DFT results

r2SCAN+rVV10 gives Bi<sub>5</sub>Y<sub>3</sub>Se<sub>12</sub> (Pm, No. 6) a crystal density of 6.47 g/cc, an energy above the lowest-energy combination of other phases of 24 meV atom⁻¹ and a cohesive energy of 3.98 eV per atom.

r2SCAN predicts that RbKFe2Se4 (C2) has a crystal density of 3.92 g/cc, an energy above the lowest-energy combination of other phases of 2 meV atom⁻¹ and a cohesive energy of 3.57 eV per atom.

the Bethe-Salpeter equation (on r2SCAN's bands) gives M-type TaLuO<sub>4</sub> (C2/c, No. 15) (gap: G0W0) a S<sub>1</sub> exciton binding energy (BSE) of 0.988 eV, an energy offset ΔE of the lowest optically bright exciton from the lowest singlet state of 467 meV, an energy difference ΔE between the first non-dark singlet state and the lowest singlet state of 0.000 meV and a singlet–triplet exchange splitting of the lowest exciton of 116.5 meV.

r2SCAN+rVV10 gives Fe<sub>4</sub>LaNaP<sub>4</sub> (P4/mmm, No. 123) a crystal density of 5.17 g/cc, an energy above the lowest-energy combination of other phases of 34 meV atom⁻¹, a cohesive energy of 4.60 eV per atom and a density of states at the Fermi level of 0.18 per eV per atom.

r2SCAN+U gives Mn<sub>2</sub>KF<sub>7</sub> (C2/c, No. 15) a mean atomic volume of 15.1 A^3/atom.

HSE06 predicts that AuLaO (P4/nmm, No. 129) has a calculated smallest direct gap of 0.86 eV.

HSEsol gives TlLi<sub>5</sub>Se<sub>3</sub> (Cm, No. 8) a calculated E<sub>gap</sub> of 1.96 eV.

Experimentally, HgBr2 (Cmc21) has a band gap of 3.6 eV (diffuse reflectance). HSE06 predicts that HgBr<sub>2</sub> (Cmc2<sub>1</sub>, No. 36) has a calculated E<sub>gap</sub> of 3.23 eV.

r2SCAN gives Cu<sub>14</sub>Ni<sub>3</sub>La<sub>2</sub> (R-3m, No. 166) a net magnetic moment μ of 0.00 μ_B/atom.

PBE gives RhSbTe<sub>3</sub> (Pnma, No. 62) a crystal density of 7.08 g/cc, an energy above the lowest-energy combination of other phases of 50 meV atom⁻¹ and a cohesive energy of 3.39 eV per atom.

r2SCAN+rVV10 gives ZnMg<sub>4</sub>CaP<sub>4</sub> (P3m1, No. 156) a formation energy per atom of -0.87 eV per atom.

r2SCAN+U predicts that Mn<sub>15</sub>PbO<sub>16</sub> (I-42m, No. 121) has a crystal density of 4.91 g/cc and an energy above the lowest-energy combination of other phases of 32 meV atom⁻¹.